crystal  space group  theory  remark  volume per atom [Å³/atom]  experimental value
MgZn2O3  Immm  PBE  -  10.0  -
CsKAgBiBr6  F-43m  PBEsol  -  34.7  -
3C-elemental silver  -  PET-OMat-S (machine-learned potential)  -  17.9  volume = 17.06 Å³/atom (diffraction)
SnSi2S5O  P1  PBEsol  -  21.8  -
RuNiSi2  Pmn21  PBE  -  13.0  -
hcp nickel  -  PBE  -  10.9  Ni (Fm-3m): volume = 10.94 Å³/atom (diffraction)
TaMo3N4  P-3m1  r²SCAN  -  10.2  -
Ba2Pd4PNSb2  P4mm  PET-OMat-S (machine-learned potential)  doubtful: it relaxed to a cell whose proportions differ from the given one's by over 8%  22.6  -